{"formula": "K3HCl2", "sg": "No. 164", "case": "-0.75% strain applied along the [11-20] axis", "xc": "M05", "theoretical minimum direct energy gap [eV]": 6.212}
{"formula": "Hg2CdS2Se", "sg": "No. 160", "xc": "HSE", "theoretical minimum direct energy gap [eV]": 0.632, "directionally averaged hole effective mass (harmonic mean) [m0]": 0.178}
{"formula": "TlZnRhI6", "sg": "P312", "xc": "HSE", "theoretical minimum direct energy gap [eV]": 2.151}
{"formula": "Al3BN4", "sg": "No. 215", "case": "(110) in-plane biaxial strain of +1%", "xc": "HSE", "theoretical minimum direct energy gap [eV]": 4.510}
{"formula": "Sb4Se4TeS", "sg": "No. 10", "xc": "HISS", "theoretical minimum direct energy gap [eV]": 0.559}
{"formula": "CaPb2Br6", "sg": "R-3m", "xc": "PBE0", "theoretical minimum direct energy gap [eV]": 4.195}
{"formula": "wurtzite cadmium sulfide", "sg": "No. 186", "case": "+1% strain applied along the [0001] axis", "xc": "GGA-PBEsol", "theoretical minimum direct energy gap [eV]": 1.060, "expt.": "unstrained CdS (P63mc): band gap = 2.4 eV (bulk)"}
{"formula": "LaCsO2", "sg": "No. 194", "case": "cell parameters taken from FrLaO2", "xc": "HSE", "theoretical minimum direct energy gap [eV]": 4.231}
{"formula": "In3P2Sb", "sg": "Cm", "xc": "HISS", "theoretical minimum direct energy gap [eV]": 0.595, "directionally averaged hole effective mass (harmonic mean) [m0]": 0.153}
{"formula": "Pb8S3Se4Te", "sg": "No. 160", "xc": "HSE", "theoretical minimum direct energy gap [eV]": 0.844}
{"formula": "Zn2MgO3", "sg": "No. 139", "case": "(001) biaxial strain, ε_∥ = +1.6%, ε_⊥ = 0", "xc": "GGA-PBEsol", "theoretical minimum direct energy gap [eV]": 2.401, "expt.": "Zn2MgO3 (alloy, P63mc): band gap = 3.99 eV (film, optical transmission)"}
{"formula": "AlRbAsH", "sg": "No. 156", "xc": "DD-r2SCANH", "theoretical minimum direct energy gap [eV]": 3.396}
{"formula": "Al3AsSb2", "sg": "No. 25", "case": "cell parameters taken from Ga3AsSb2", "xc": "GGA-PBEsol", "theoretical minimum direct energy gap [eV]": 0.589}
{"formula": "V2YLaO8", "sg": "No. 119", "case": "at 3 GPa", "xc": "HSE", "theoretical minimum direct energy gap [eV]": 4.661}
{"formula": "KZnP", "sg": "P63/mmc", "xc": "HSE", "theoretical minimum direct energy gap [eV]": 1.617}
{"formula": "SiGeCl4", "sg": "No. 31", "xc": "PBEsol+D3(BJ)", "theoretical minimum direct energy gap [eV]": 1.907}
{"formula": "MgHgO2", "sg": "R-3m", "xc": "HSE", "theoretical minimum direct energy gap [eV]": 3.679}
{"formula": "anosovite-type tantalum(V) nitride", "case": "(010) in-plane biaxial strain of +0.75%", "xc": "r²SCAN", "theoretical minimum direct energy gap [eV]": 1.815}
{"formula": "MgGeAs2", "sg": "I-42d", "xc": "r2SCAN0", "theoretical minimum direct energy gap [eV]": 2.363}
{"formula": "GePb2Si2C4Sn", "sg": "P1", "case": "-0.5% uniaxial strain along [001]", "xc": "DD-PBE0", "theoretical minimum direct energy gap [eV]": 1.010}
{"formula": "Zn5CaS4Te2", "sg": "No. 156", "xc": "rVV10", "remark": "doubtful: the gap is so narrow that the bands may be crossed or inverted", "theoretical minimum direct energy gap [eV]": 0.023}
{"formula": "AlGaB2N4", "sg": "No. 38", "xc": "HSE", "theoretical minimum direct energy gap [eV]": 4.498, "directionally averaged hole effective mass (harmonic mean) [m0]": 0.609}
{"formula": "RhZnScO4", "sg": "No. 74", "case": "(100) biaxial strain, ε_∥ = +1.5%, ε_⊥ = 0", "xc": "GGA-PBEsol", "theoretical minimum direct energy gap [eV]": 0.563}
{"formula": "BTe", "sg": "No. 164", "xc": "evGW0@r2SCAN", "theoretical minimum direct energy gap [eV]": 3.637}